formula & space group & case & functional & remark & result & lab value \\
\hline
ordered Hf₀.₂₅Zr₀.₂₅Ti₀.₅Se₂ & Pmm2 & - & PBE & doubtful: the average over energy may be far from the value at the Fermi level itself, and can even change the other way & D(E) averaged from about 0.4 eV below to about 0.4 eV above EF 0.339 states/eV per atom & - \\
SiS2-type BeCl₂ & - & (001) plane strained biaxially by +3.6% & PBEsol+D3 & - & mh* (harmonic average over directions) 3.472 m₀ & - \\
ZnS & P6₃/mmc & - & PET-OMat-S (machine-learned potential) & - & volume 17 A^3/atom & ZnS (10-layer polytype, P63mc): volume = 19.76 Å³/atom (diffraction) \\
Cs₂PbZnBr₆ & P4/mmm & at p = 1.5 GPa & PBE & - & volume 35 A^3/atom & - \\
CuSe & F4̄3m & - & PET-OMat-S (machine-learned potential) & doubtful: it includes the strain energy of another functional's geometry & ΔHf -0.1 eV per atom & CuSe (α, P63/mmc): formation enthalpy = -39.5 kJ/mol (298.15 K, direct synthesis calorimetry) \\
Ba₃Ti₂SnO₉ & Pmm2 & - & PBE & - & CBM effective mass 1.05 m₀ & - \\
Ge₃SiC & R3m & - & PET-OMat-S (machine-learned potential) & without LO-TO splitting & highest-frequency Γ mode without LO–TO splitting 628 cm-1 & - \\
MnSn3Te4 & Pm-3m & - & PBE & not the ground state & theoretical VBM–CBM gap 0.0 eV & - \\
NaFeO₂ & C2/m & (100) plane strained biaxially by +1% & PBE & - & total magnetic moment per atom 0.0 Bohr magnetons per atom & unstrained NaFeO2 (R-3m): saturation moment per atom = 1.25 μB (in a saturating field, pulsed-field magnetization to 25 T) \\
HfSiO4 & P21/m & - & PBE & - & ε(0) 13 & HfSiO4 (I41/amd): static permittivity = 9.71 (powder, LCR meter at 1 MHz) \\
Pb₂InSbO₆ & P4/mmm & - & PBEsol & - & theoretical Eg (direct) 1.735 eV & - \\
IrCuAl2 & P63mc & -1.2% uniaxial strain along [1-100] & PBEsol & - & D(E) averaged from about 0.2 eV below to about 0.2 eV above EF 0.398 states/eV per atom; strain energy 1.375 meV/atom; uniaxial tensile stress (negative in compression) -2.515 GPa & - \\
cubic double perovskite Sr₂ZnMoO₆ & - & at p = 2 GPa & HSE06@PBE & - & theoretical Eg (direct) 4.237 eV & - \\
HfSnO₄ & Cmmm & - & PBEsol & - & volume 12 A^3/atom & - \\
Zn₃InScO₆ & R3m & - & r²SCAN & - & volume 13 A^3/atom & - \\
Fe₂Pt₃Pd₃ & P4mm & (001) plane strained biaxially by +1.6% & PBEsol & - & volume 14 A^3/atom & - \\
ordered SnS₀.₅Se₁.₅ & P3m1 & - & PBE+D3(BJ) & - & ΔHf -0.4 eV per atom & - \\
ordered SrHf₀.₅Zr₀.₅O₃ & P4/m & - & PBEsol & - & ΔHf -3.4 eV per atom & - \\
TaVSe₅ & I4mm & at p = 6 GPa & PBEsol & - & ρ 6.608 g/cm³; mean nearest-neighbour distance 2.351 Å; smallest first-neighbour distance of selenium 2.300 Å; distance from Se to its farthest first-shell neighbor 2.661 Å; volume change -37.91 % & - \\
Ga2O3 & Pbcn & - & PBEsol & doubtful & mh* (harmonic average over directions) 1.918 m₀ & - \\
D019 Ti₃Al & - & +1.2% [0001]/[11̄00] shear strain & PET-MAD-S 1.6 (machine-learned potential) & - & strain energy 0.453 meV/atom; shear stress 0.724 GPa & - \\
Li₂MnV₃O₈ & R3m & - & HSE06 & - & total magnetic moment per atom 0.6 Bohr magnetons per atom & - \\
WMo₂ReS₈ & - & 2D sheet, both in-plane lattice constants changed by +2.4% & PBE & - & mean nearest-neighbour distance 2.413 Å; vertical distance between the top and bottom atoms 3.073 Å; smallest first-neighbour distance of molybdenum 2.415 Å; distance from Mo to its farthest first-shell neighbor 2.475 Å & - \\
D023 MnPd₃ & I4/mmm & NM calculation & r²SCAN & - & D(E) averaged from about 0.4 eV below to about 0.4 eV above EF 1.948 states/eV per atom & - \\
MoNiSi & F4̄3m & - & PBE & - & ρ 6.904 g/cm³; mean nearest-neighbour distance 2.426 Å; lattice parameter a 5.602 Å; average Ni-site bond length (8 nearest neighbors) 2.426 Å & - \\
CuIn3 & Pm-3m & - & PBEsol & - & D(E) averaged from about 0.2 eV below to about 0.2 eV above EF 0.448 states/eV per atom; mean Fermi velocity ⟨vF⟩ 12.65 10⁵ m/s; E − E(C2/m) 91.12 meV/atom & - \\
Ga₂AlP₃ & P3m1 & -2.4% uniaxial deformation along [11̄00] & PBE & - & theoretical Eg (direct) 1.666 eV & - \\
CdGeN2 & P-6m2 & - & LDA & - & D(E) averaged from about 0.2 eV below to about 0.2 eV above EF 0.565 states/eV per atom & - \\
BaPbHf₂O₆ & P4/mmm & (001) plane strained biaxially by -3% & PBEsol & without LO-TO splitting & highest-frequency Γ mode without LO–TO splitting 715 cm-1 & - \\
Mn₂FeSb & F4̄3m & - & MACE-MPA-0 (machine-learned potential) & - & bulk modulus 121 GPa & - \\
Ni₃Cu₃Sn₂ & Pmm2 & (001) plane strained biaxially by +2.4% & LDA & - & D(E) averaged from about 0.2 eV below to about 0.2 eV above EF 0.483 states/eV per atom; strain energy 9.118 meV/atom; average in-plane stress (tensile positive) 4.768 GPa & - \\
KMnP & P4/nmm & (001) plane strained biaxially by -3% & PBE & not the ground state & volume 25 A^3/atom & unstrained KMnP (P4/nmm): volume = 22.77 Å³/atom (diffraction) \\